Simulation summary

Q: What does r2SCAN give for HgZn₃SeTe₃ (Pmm2, No. 25)?
A: The lowest optical phonon at the zone centre (negative if imaginary) is 27.12 cm⁻¹.

Task: estimate the PBEsol result for Hf2CGe (R3m).
Answer: formation energy -0.86 eV per atom

Q: What does PET-OMat-S (machine-learned potential) give for AlInGaBAs₄ (Pm, No. 6) (at a pressure of 1.5 GPa)?
A: The volume is 21.8 Å³ per atom.

Experimentally, ZnCdSe2 (alloy, F-43m) has a band gap of 2.1 eV (experimental value quoted from Adachi's 2009 compilation).
Q: What does sX-LDA give for ZnCdSe2 (Cm)?
A: The calculated band gap is 1.75 eV.

Task: estimate the PBEsol result for Hf₅AlN₄ (hafnium aluminum nitride) (I4/m, No. 87) (at a pressure of 6 GPa) (remark: without LO-TO splitting).
Answer: highest zone-center phonon frequency 576 cm⁻¹

Task: estimate the revPBE0 result for HgZn3STe3 (P3m1) (+2.4% biaxial strain in the (10-10) plane, other dimensions held).
Answer: calculated smallest direct gap 1.106 eV, energy relative to the unstrained cell 11.02 meV/atom and mean in-plane stress, positive in tension 2.415 GPa

Q: What does rev-vdW-DF2 give for K₂LiIrBr₆ (potassium lithium iridium bromide) (P-3m1, No. 164)?
A: The lowest optical phonon at the zone centre (negative if imaginary) is -25.24 cm⁻¹.

Task: estimate the optB88-vdW result for InAl₂BN₄ (P-42m, No. 111) (biaxial ε∥ = +1%, (001) plane).
Answer: energy relative to the unstrained cell 1.977 meV/atom and mean in-plane stress, positive in tension 3.120 GPa

Task: estimate the PBEsol result for VCuAl (P4/nmm).
Answer: elastic constant C33 239.2 GPa, elastic constant C44 101.8 GPa, Drude plasma energy (mean over directions) 4.488 eV, Drude plasma energy (in the basal plane) 5.314 eV, Drude plasma energy (along c) 1.989 eV and resistivity times mean free path, ρλ (mean over directions) 11.25 10⁻¹⁶ Ω m²

Q: What does HSE06 give for Zr₆Al₂GaN₃ (zirconium aluminum gallium nitride) (C2/m, No. 12)?
A: The volume is 16.2 Å³ per atom.

Task: estimate the PET-OMAD-S (machine-learned potential) result for In₆PAs₅ (C222, No. 21).
Answer: formation energy -0.20 eV per atom

In the lab, Zr2CS (P63/mmc) shows a resistivity of 176 μΩ cm (211 MAX phase, hexagonal, ceramic, 99.2% dense, 293.15 K, four-probe).
Task: estimate the PBEsol result for zirconium carbosulfide MAX phase.
Answer: resistivity from phonons at 300 K (in the basal plane) 11.20 μΩ cm, resistivity from phonons at 300 K (along c) 19.83 μΩ cm, electron-phonon coupling constant λ 0.139 and electrons' mean free path at 300 K 23.00 nm

Task: estimate the BEEF-vdW result for TiW3S6Te2 (P3m1).
Answer: formation energy -0.67 eV per atom

Experimentally, NaBeAs (P63/mmc) has a volume of 18.85 Å³/atom (diffraction).
Q: What does LDA give for NaBeAs (sodium beryllium arsenide) (P-6m2, No. 187)?
A: The volume is 18.0 Å³ per atom.

Q: What does PBEsol give for silver aluminum sulfide (P3m1, No. 156) (biaxial ε∥ = +1.5%, (11-20) plane)?
A: The energy relative to the unstrained cell is 4.272 meV/atom and the mean in-plane stress, positive in tension is 2.574 GPa.

Task: estimate the SevenNet-0 (machine-learned potential) result for BeHgGeSe4 (I-4).
Answer: elastic constant C44 20.91 GPa, Poisson's ratio (Hill average) 0.298, longitudinal speed of sound in a polycrystal 3.050 km/s, transverse speed of sound in a polycrystal 1.635 km/s and elastic Debye temperature 185.5 K

Task: estimate the PBEsol result for CaMg₅N₄ (calcium magnesium nitride) (C2, No. 5).
Answer: formation energy -0.77 eV per atom

Q: What does LDA give for MnCo2Pb3 (Cmmm) (on the lattice of MnCo2Sn3)?
A: The net magnetic moment is 0.56 μB per atom.

Task: estimate the r2SCAN+D3(BJ)-ATM result for RuIr₃ intermetallic (I4/mmm, No. 139).
Answer: volume 14.0 Å³ per atom

Q: What does LDA give for AlB2-type yttrium disilicide (+1.2% [1-100] uniaxial strain)?
A: The lowest optical phonon at the zone centre (negative if imaginary) is 135.4 cm⁻¹.

Task: estimate the r2SCAN result for W₅Ru₃ intermetallic (P4/mmm, No. 123).
Answer: volume 15.3 Å³ per atom

Task: estimate the PBEsol result for Y₄PdZn₂Al intermetallic (R-3m, No. 166) (remark: without LO-TO splitting).
Answer: highest zone-center phonon frequency 251 cm⁻¹

Task: estimate the WC result for TiNiAl₂ intermetallic (P4/mmm, No. 123).
Answer: density of states within about 0.2 eV of the Fermi level 0.606 states/eV per atom and mean Fermi velocity 3.883 10⁵ m/s

Q: What does optB88-vdW give for TiMo₅Ge₂ (titanium molybdenum germanide) (P-4m2, No. 115)?
A: The density of states within about 0.2 eV of the Fermi level is 0.497 states/eV per atom.